DFT results

InNbO4 (Cmmm), on the lattice of BiNbO4 | DFT (LDA) | theoretical smallest direct gap 1.508 eV
wurtzite ZnSe (P63mc), +0.5% uniaxial strain along [0001] | DFT-PBEsol | theoretical smallest direct gap 1.256 eV; vs experiment: unstrained ZnSe (wurtzite, P63mc): band gap 2.8 eV
rutile (TiO2), -1% uniaxial strain along [100] | GW (G₀W₀@PBEsol) | theoretical smallest direct gap 3.370 eV; vs experiment: unstrained TiO2 (rutile, P42/mnm): smallest direct gap 3.2 eV
SnWS3Se (P3m1), +2% biaxial strain in the (0001) plane | HSE03 (remark: doubtful: the gap is so narrow that the bands may be crossed or inverted) | theoretical smallest direct gap 1.266 eV
In3GaSe3S (P3m1), +2.25% shear strain between [1-100] and [0001] | hybrid DFT (HSE06) | theoretical smallest direct gap 1.326 eV
Sr3V2O8 (R-3m) | DFT-PBEsol | theoretical smallest direct gap 3.818 eV; vs experiment: optical gap 3.75 eV (powder, diffuse reflectance edge)
SrTiO3 (R3m) | GW (G₀W₀@PBE) | theoretical smallest direct gap 3.823 eV; vs experiment: SrTiO3 (Pm-3m): smallest direct gap 3.85 eV (spectroscopic ellipsometry at room temperature)
Ba3HfSn2O9 (P4/mmm), +1% uniaxial strain along [110], other dimensions held | HSE06@PBE | theoretical smallest direct gap 3.403 eV
HfSeTe (P63mc) | rev-vdW-DF2 (remark: doubtful: the gap is so narrow that the bands may be crossed or inverted) | theoretical smallest direct gap 0.598 eV
cubic PbZrO3 | TPSS | theoretical smallest direct gap 2.438 eV
BiNbO4 (Cmmm) | HSE06@PBE | theoretical smallest direct gap 2.770 eV; vs experiment: BiNbO4 (P-1): band gap 3.36 eV (powder, diffuse reflectance)
MgF2 (Pa-3) | DFT (LDA) | theoretical smallest direct gap 7.114 eV; vs experiment: MgF2 (P42/mnm): band gap 12.0 eV